Calculated properties

Within DFT-r2SCAN, Hf(P2S6)2 (space group I41/a, no. 88) is found to have an E_f of -0.51 eV atom⁻¹.
RbRa4F10 (space group I4/mmm) was studied in DFT-r2SCAN, where its E_f equals -3.61 eV atom⁻¹.
V5Mo4Re (space group P4/mmm, no. 123) was studied in DFT-r2SCAN, where its E_f equals -0.20 eV atom⁻¹.
Within DFT-r2SCAN, FeCr2SeS3 (space group Cm, no. 8) is found to have an E_f of -0.84 eV atom⁻¹.
Within DFT-r2SCAN, TiCuAl (space group Imma, no. 74) is found to have an E_f of -0.39 eV atom⁻¹.
La2PtCu3 (space group Pmm2, no. 25) was studied in DFT-r2SCAN, where its E_f equals -0.51 eV atom⁻¹.
Within r2SCAN+rVV10, TlSrCuCl4 (space group P21/m) is found to have an E_f of -1.76 eV atom⁻¹.
CsRbHI3 (space group Cmcm, no. 63) was studied in r2SCAN+rVV10, where its E_f equals -1.12 eV atom⁻¹.
Within DFT-r2SCAN, CaFe2PN (space group Cmcm, no. 63) is found to have an E_f of -0.81 eV atom⁻¹.
La2SnTe (space group R-3m, no. 166) was studied in r2SCAN+rVV10, where its E_f equals -1.42 eV atom⁻¹.
Ti2WSi6 (space group C222) was studied in DFT-r2SCAN, where its E_f equals -0.47 eV atom⁻¹.
Within DFT-r2SCAN, BaIrZnIn2 (space group P4/mmm, no. 123) is found to have an E_f of -0.43 eV atom⁻¹.
Within DFT-r2SCAN, Mg3Ni9C2P (space group P-3m1, no. 164) is found to have an E_f of -0.20 eV atom⁻¹.
Within r2SCAN+rVV10, Cs6PoCl4 (space group Cmcm, no. 63) is found to have an E_f of -1.96 eV atom⁻¹.
Within r2SCAN+U, ZnCrSiO5 (space group P-1, no. 2) is found to have an E_f of -2.31 eV atom⁻¹.
Ti3Pt3Zn2 (space group Immm, no. 71) was studied in DFT-r2SCAN, where its E_f equals -0.78 eV atom⁻¹.
Experimentally, ScSb (Fm-3m) has a formation enthalpy of -224 kJ/mol (298 K, direct synthesis calorimetry). Within r2SCAN+rVV10, ScSb (space group P63/mmc, no. 194) is found to have an E_f of -1.12 eV atom⁻¹.
LaBiPuO2 (space group I4mm) was studied in DFT-r2SCAN, where its E_f equals -2.75 eV atom⁻¹.
K3ReH8 (space group I-42m, no. 121) was studied in DFT-r2SCAN, where its E_f equals -0.33 eV atom⁻¹.
Ta3NbC (space group C2/m, no. 12) was studied in DFT-r2SCAN, where its E_f equals -0.33 eV atom⁻¹.
Within r2SCAN+U+rVV10, Cs2KMn3Cl9 (space group R3m, no. 160) is found to have an E_f of -1.95 eV atom⁻¹.
Y2AgNpO8 (space group C2/m, no. 12) was studied in DFT-r2SCAN (remark: Its Ag is formally divalent, but has no moment here. Opposed spins weren't tried, and may lie lower and have a far wider gap, so this state and its values may be false), where its E_f equals -2.61 eV atom⁻¹.
Sc2GaB2 (space group Cmmm) was studied in DFT-r2SCAN, where its E_f equals -0.73 eV atom⁻¹.
Within DFT-r2SCAN, TiNiCuIn (space group F-43m) is found to have an E_f of -0.28 eV atom⁻¹.